Computed values

1. Ga3Cs3As4O12 (space group P-43m): DFT-HSE06 theoretical smallest valence-to-conduction band separation at the same k-point 4.52 eV
2. Bi5CsS8 (space group C2/m): DFT-HSE06 theoretical smallest valence-to-conduction band separation at the same k-point 1.69 eV, theoretical band gap with SOC 1.10 eV
3. alpha-Zn2BaP2: DFT-HSE06 theoretical smallest valence-to-conduction band separation at the same k-point 0.90 eV
4. TiNa2O3 (space group C2/c): DFT-HSE06 theoretical smallest valence-to-conduction band separation at the same k-point 5.08 eV
5. BiAsTe2Se (space group R3m): DFT-HSE06 theoretical smallest valence-to-conduction band separation at the same k-point 0.89 eV
6. zinc blende boron nitride: DFT-HSE06 theoretical smallest valence-to-conduction band separation at the same k-point 10.65 eV, D_calc 3.54 g/cm^3 [observed: density = 3.49 g/cm³ (cubic (c-BN)); BN (hexagonal (h-BN), P63/mmc): smallest direct gap = 6.4 eV (film, 300 K, photocurrent spectroscopy)]
7. Cs2Pd3S4 (space group Fmmm): DFT-HSE06 theoretical smallest valence-to-conduction band separation at the same k-point 2.48 eV
8. rock salt lithium chloride (space group Fm-3m): DFT-HSE06 theoretical smallest valence-to-conduction band separation at the same k-point 7.78 eV [observed: band gap = 9.5 eV (rock-salt, approximate)]
9. ZnTiN2 (space group P-4m2): DFT-HSE06 theoretical smallest valence-to-conduction band separation at the same k-point 4.02 eV
10. CaAl2N2 (space group P63/mmc): DFT-r2SCAN theoretical smallest valence-to-conduction band separation at the same k-point 1.94 eV
11. ZnYNaSe3 (space group R3m): DFT-HSE06 theoretical smallest valence-to-conduction band separation at the same k-point 2.66 eV
12. SrCs2H4 (space group I4/mmm): r2SCAN+rVV10 theoretical smallest valence-to-conduction band separation at the same k-point 3.19 eV